{"formula": "RbSiH₂", "sg": "C2, no. 5", "case": "biaxially strained by +2% in the (100) plane, cell otherwise fixed", "xc": "MS0", "computed min. direct gap [eV]": 2.733}
{"formula": "Be₄TeO₇", "sg": "F-43m, no. 216", "xc": "GW (G0W0 from HSE06)", "computed min. direct gap [eV]": 5.169}
{"formula": "Ca2Cu2PAs", "sg": "P-6m2", "case": "+0.8% uniaxial strain along [1-100]", "xc": "HSE06 hybrid DFT", "computed min. direct gap [eV]": 1.394, "energy difference ΔE with respect to the unstrained lattice [meV/atom]": 0.612, "uniaxial stress σ (positive in tension) [GPa]": 1.256}
{"formula": "RbK₂LaCl₆", "sg": "R3, no. 146", "case": "under uniaxial strain of +4.5% in the [0001] direction, other dimensions fixed", "xc": "r2SCANh", "computed min. direct gap [eV]": 6.668}
{"formula": "Sr₄MgSe₅", "sg": "R-3m, no. 166", "case": "constrained to the Ca₄MgSe₅ lattice", "xc": "HSE12", "computed min. direct gap [eV]": 3.729}
{"formula": "half-Heusler ZrRuTe", "case": "under uniaxial strain of +0.8% in the [111] direction", "xc": "DFT-LDA", "computed min. direct gap [eV]": 1.216}
{"formula": "InGa₃PSb₂As", "sg": "Pmm2, no. 25", "case": "under uniaxial strain of -3% in the [001] direction, other dimensions fixed", "xc": "HSE06 hybrid DFT", "computed min. direct gap [eV]": 0.644, "energy difference ΔE with respect to the unstrained lattice [meV/atom]": 7.385, "uniaxial stress σ (positive in tension) [GPa]": -3.007}
{"formula": "TiSiC₂", "sg": "R3m, no. 160", "xc": "GLLB-SC", "computed min. direct gap [eV]": 2.485}
{"formula": "Sr₄ZnCdBi₄", "sg": "Cm, no. 8", "case": "(001) biaxial strain, ε = +1.2%", "xc": "r2SCAN meta-GGA", "computed min. direct gap [eV]": 0.354}
{"formula": "Te (tellurium)", "sg": "P3₁21, no. 152", "case": "shear strain of +1.5% between the [0001] and [1-100] directions", "xc": "HSE06 hybrid DFT", "computed min. direct gap [eV]": 1.043, "energy difference ΔE with respect to the unstrained lattice [meV/atom]": 0.624, "shear stress τ [GPa]": 0.416, "expt.": "unstrained Te (hexagonal, P3121): band gap 0.33 eV"}
{"formula": "Pb₄SSe₂Te", "sg": "R3m, no. 160", "case": "(11-20) biaxial strain, ε = +1.5%", "xc": "vdW-DF-C09", "computed min. direct gap [eV]": 0.548}
{"formula": "rock-salt magnesium selenide", "sg": "Fm-3m, no. 225", "case": "under uniaxial strain of -2% in the [111] direction", "xc": "RS-DDH", "computed min. direct gap [eV]": 3.519, "expt.": "unstrained MgSe (zincblende, F-43m): band gap 4.0 eV"}
{"formula": "MgHg₄STe₄", "sg": "Imm2, no. 44", "xc": "HISS", "computed min. direct gap [eV]": 0.635, "hole effective mass mh* harmonically averaged over directions [m0]": 0.144}
{"formula": "Ga₄AlAs₃N₂", "sg": "C2, no. 5", "case": "under 16 GPa pressure", "xc": "HISS", "computed min. direct gap [eV]": 1.946}
{"formula": "AgAlSe₂ (silver aluminium diselenide)", "sg": "P-4m2, no. 115", "case": "biaxially strained by +1.5% in the (001) plane, cell otherwise fixed", "xc": "PBEsol+D3(BJ)", "computed min. direct gap [eV]": 0.641, "expt.": "unstrained AgAlSe2 (I-42d): band gap 2.55 eV"}
{"formula": "InAl₃PSb₃", "sg": "R3m, no. 160", "case": "under uniaxial strain of -2% in the [11-20] direction", "xc": "AM05", "computed min. direct gap [eV]": 0.206}
{"formula": "Cs2K2OIBr", "sg": "I4mm", "xc": "DSH", "computed min. direct gap [eV]": 4.563}
{"formula": "K₂S₂O₅", "sg": "P2₁/m, no. 11", "case": "(001) biaxial strain, ε = -1.5%", "xc": "SCAN0", "computed min. direct gap [eV]": 5.956}
{"formula": "Cd4S3Te", "sg": "Cm", "case": "-1% uniaxial strain along [100]", "xc": "N12", "computed min. direct gap [eV]": 0.608}
{"formula": "AlSnTe₃", "sg": "P-31m, no. 162", "case": "(0001) biaxial strain, ε = +1%", "xc": "DFT-LDA", "computed min. direct gap [eV]": 0.634}
{"formula": "ZrP₂O₆F₂", "sg": "P-3m1, no. 164", "case": "biaxially strained by +3% in the (0001) plane, cell otherwise fixed", "xc": "rVV10", "computed min. direct gap [eV]": 3.720}
{"formula": "Be₃MgSeTe₃", "sg": "R3m, no. 160", "case": "under uniaxial strain of -2.4% in the [0001] direction, other dimensions fixed", "xc": "RS-DDH", "computed min. direct gap [eV]": 2.710}
{"formula": "MgSnBr₆", "sg": "R-3, no. 148", "case": "(0001) biaxial strain, ε = -3%", "xc": "GW (G0W0 from HSE06)", "computed min. direct gap [eV]": 3.226}
{"formula": "Se₄O₉", "sg": "R-3, no. 148", "case": "biaxially strained by -3% in the (0001) plane, cell otherwise fixed", "xc": "DD-PBE0", "computed min. direct gap [eV]": 3.575}
{"formula": "MgGa2O4", "sg": "Cmcm", "xc": "HSE06 hybrid DFT", "computed min. direct gap [eV]": 4.867}
{"formula": "W₃Se₂Te₄", "sg": "P-6m2, no. 187", "xc": "MS2", "computed min. direct gap [eV]": 0.443}
{"formula": "ZrPtGe", "sg": "F-43m, no. 216", "xc": "AM05", "computed min. direct gap [eV]": 1.882}
{"formula": "Rb₂TlSbO₄", "sg": "Imm2, no. 44", "case": "constrained to the Rb₂TlPO₄ lattice", "xc": "mBEEF", "computed min. direct gap [eV]": 3.304}
{"formula": "NaGeSb", "sg": "P6₃mc, no. 186", "xc": "evGW0@r2SCAN", "computed min. direct gap [eV]": 1.141}
{"formula": "LaGaSe₂", "sg": "R-3m, no. 166", "xc": "DFT-LDA", "computed min. direct gap [eV]": 1.404}
{"formula": "LaLuO₃ (lanthanum lutetium oxide)", "sg": "P6₃/mmc, no. 194", "xc": "HISS+SOC", "computed min. direct gap [eV]": 5.553, "expt.": "LaLuO3 (perovskite, Pnma): optical gap 5.6 eV"}
{"formula": "Ta₂WO₈", "sg": "Cm, no. 8", "case": "(001) biaxial strain, ε = +2.25%", "xc": "HSE06 hybrid DFT", "computed min. direct gap [eV]": 3.245, "energy difference ΔE with respect to the unstrained lattice [meV/atom]": 23.01, "average of the two in-plane principal stresses (tension taken as positive) [GPa]": 11.74}